DFT results

As measured, unstrained BN (F-43m) has a highest zone-centre phonon of 1054 cm⁻¹. We ran PBEsol on c-boron nitride (+1% biaxial strain in the (111) plane) (remark: without LO-TO splitting) and found that its highest Γ-point phonon frequency is 1046 cm⁻¹.
We ran PBEsol on CsInSe (space group P4/nmm, no. 129) and found that its average volume per atom is 36.4 Å³/atom.